Compound  Space group  System  Theory  Result  measured
Ta2O5  Pmmn  -  MACE-MPA-0+D3(BJ) (machine-learned potential)  total-energy difference E − E_C2/m -25.54 meV per atom  -
tungsten molybdenum sulfide (W2MoS6)  -  two-dimensional crystal, in-plane uniaxial ε = +0.8%, ⊥ shortest lattice translation  GGA-PBEsol  transverse in-plane strain ε_trans -0.167 %  -
rock-salt ZnO  Fm-3m  -  r2SCAN meta-GGA  calculated energy band gap 1.4 eV  ZnO (P63mc): band gap 3.2 eV (bulk)
simple cubic silicon  -  external pressure of 5 GPa  r2SCAN meta-GGA  density of states N(E) averaged over approximately E_F ± 0.2 eV 0.385 states/eV per atom; average band velocity magnitude at E_F 13.72 10⁵ m/s  -
HfSi4CGe4  R3m  -  rev-vdW-DF2  formation energy from the elements 0.3 eV/atom  -
CsCl-type TiCu  -  -  EAM (force field)  V/N 15 Å^3/atom  TiCu (P4/mmm): volume 14.08 Å³/atom (diffraction)
trigonal Zn3SeTe2  P-3m1, No. 164  -  MACE-MPA-0 (machine-learned potential)  compression modulus 55 GPa  -
orthorhombic Hf2SnSiO8  Pmmm, No. 47  -  GGA-PBEsol  formation energy from the elements -2.8 eV/atom  -